First-principles data

Mo3TaSe4Te4 in P1; r2SCAN+rVV10; D(E) averaged from about 0.4 eV below to about 0.4 eV above E_F: 0.325 states/eV per atom
NaAlSe2 in I4/mcm; HSE06 hybrid DFT; cell length a: 7.643 Å; c lattice constant: 6.335 Å; density ρ: 3.731 g/cm3; average nearest-neighbor distance: 2.599 Å; shortest interatomic distance d_min: 2.409 Å; vs measured: a = 7.76, c = 6.16 Å (diffraction cell quoted from ICSD 44704)
Ca3BaSe4(110) in P4/mmm, 9.2 Å film; HSE06 hybrid DFT; calculated bandgap energy: 2.99 eV
Mg4RhNi in P4/mmm, (110) surface, 11.0 Å film; DFT-LDA; D(E) averaged from about 0.2 eV below to about 0.2 eV above E_F: 0.468 states/eV per atom
AgSn5Sb4 in I4/mmm, (100) surface, 9.0 Å film; DFT (PBEsol); surface energy γ: 0.40 J/m^2
CdCs2GeO4 in I-4; HSE06 hybrid DFT; calculated bandgap energy: 4.13 eV
Bi3PS3 in P2_1/m; mTASK; electron band mass: 0.15 m₀
Sc3Zn4Al2 in C2/m, (110) surface, 7.7 Å film; PET-OMat-S (machine-learned potential); surface energy γ: 1.41 J/m^2
Si3C2Ge in P1, Al substituting for Si (site 1 of 6), 1 in 12; DFT (PBEsol); D(E) averaged from about 0.4 eV below to about 0.4 eV above E_F: 0.113 states/eV per atom
Pt2RhB in Pmmn, neutral Pt-on-Rh antisite (Pt_Rh), 32-atom cell; BEEF-vdW; D(E) averaged from about 0.4 eV below to about 0.4 eV above E_F: 0.665 states/eV per atom
MoTa3N4(110) in P2/m, 12.5 Å film; r2SCAN meta-GGA; E_vac − E_F: 4.38 eV
TaTiSb(100) in I4/mmm, 4.0 Å film; HSE06 hybrid DFT; E_vac − E_F: 4.15 eV
γ′-AlNi3, Sb dopant on an Al site (Sb_Al), 1 in 8; PBEsol+DMFT; maximum long-time d-shell magnetic moment in the paramagnetic phase: 0.149 μB; largest instantaneous d-shell magnetic moment: 1.002 μB
Al2ZnAu8(001) in P-1, 13.2 Å film; SOGGA (remark: doubtful: it includes the strain energy of another functional's geometry); surface energy γ: 1.22 J/m^2
CuPtMg4(100) in I422, 6.4 Å film; HSE06 hybrid DFT (remark: doubtful); D(E) averaged from about 0.2 eV below to about 0.2 eV above E_F: 0.326 states/eV per atom
TaPd3 in P63/mmc; PET-OMat-S (machine-learned potential); enthalpy of formation: -0.46 eV atom⁻¹; vs measured: TaPd3 (I4/mmm): formation enthalpy = -144.4 kJ/mol (direct synthesis calorimetry at 1473 K)